Within DFT-PBEsol, cubic disilver oxide (+1.2% shear strain between [001] and [110]) (remark: without LO-TO splitting) is found to have a maximum zone-center phonon frequency (no LO-TO splitting) of 564 1/cm. As measured, unstrained Ag2O (Pn-3m) has a highest zone-centre phonon of 540 cm⁻¹ (powder, 300 K, far-infrared absorption).

Lu₂CuS₄ in I4/mmm, #139 was studied in DFT-PBEsol, where its density equals 6.843 g/cm³, its mean nearest-neighbour (NN) spacing equals 2.396 Å, its cell length a equals 4.301 Å, its lattice parameter c equals 14.21 Å and its average distance from the Lu site to its 9 nearest neighbors equals 2.951 Å.